| Formula | Space group | System | Theory | Remark | Result | experimental value |
|---|---|---|---|---|---|---|
| MnO2 | P42nm | - | r2SCAN | - | mean electron mass 1.28 m_e | - |
| InLi3O2 | Cmme | - | LDA | doubtful: it relaxed to a cell whose proportions differ from the given one's by over 8% | energy of formation -1.4 eV/atom | - |
| Ge2Sc2Te5 | P-3m1 | +1% uniaxial strain along [1-100] | rVV10 | - | mean transverse strain -0.250 % | - |
| zinc-blende AlAs | F-43m | - | HSE06@PBE | - | computed smallest direct gap 2.773 eV | smallest direct gap = 3.14 eV (zincblende, 300 K, transmission) |
| monoclinic ordered ZnSn0.5Ge0.5N2 | Pc, no. 7 | uniaxial strain ∥ [001]: +1.5% | PBE | - | volume 13 Å³/atom | - |
| La4PdZnO8 | C2/m | - | r2SCAN | doubtful: it includes the strain energy of another functional's geometry | energy of formation -2.8 eV/atom | - |
| rhombohedral Cr2Se3 | R-3 | -1.2% biaxial strain in the (0001) plane | SevenNet-l3i5 (machine-learned potential) | - | volume 20 Å³/atom | unstrained Cr2Se3 (R-3): volume = 19.49 Å³/atom (diffraction) |
| orthorhombic HfN3Zr2 | Cmcm, no. 63 | ε_biax = -2% in the (001) plane | PBEsol | - | lattice constant a 4.443 Å; lattice constant b 13.33 Å; lattice constant c 4.573 Å; density 9.884 g/cm³; mean distance to the nearest neighbour 2.205 Å; shortest distance from N to its first shell of neighbours 2.184 Å | - |
| In2NAs | P3m1 | -1% biaxial strain in the (0001) plane | PBE+D3 | - | volume 22 Å³/atom | - |
| orthorhombic MoNb3O8 | Cmmm, no. 65 | biaxially strained by -3% in the (100) plane, cell otherwise fixed | PBEsol | doubtful | energy relative to the unstrained cell 47.39 meV/atom; mean in-plane stress, positive in tension -23.25 GPa | - |
| hexagonal AgCuEu2P2 | P-6m2, no. 187 | - | PBEsol | - | net moment 2.3 μB/atom | - |
| monoclinic AgF4K2 | C2/m, no. 12 | - | PBE | - | shortest distance from Ag to another atom 2.065 Å | - |
| PtTe2 | - | free-standing 2D crystal, in-plane strain: +1%, biaxial | optB88-vdW | - | electron affinity 4.2 eV | - |
| LiYInP2 | Pmmm | - | PET-OMAD-S (machine-learned potential) | - | energy of formation -0.7 eV/atom | - |
| Hf2ZrTiO8 | R3m | - | r2SCAN | - | lattice constant a 3.555 Å; lattice constant c 34.36 Å; density 8.267 g/cm³; mean distance to the nearest neighbour 2.131 Å; shortest distance from O to its first shell of neighbours 2.019 Å; longest distance from O to its first shell of neighbours 2.494 Å | - |
| HfSnSe4 | P-4m2 | - | SevenNet-0 (machine-learned potential) | - | volume 25 Å³/atom | - |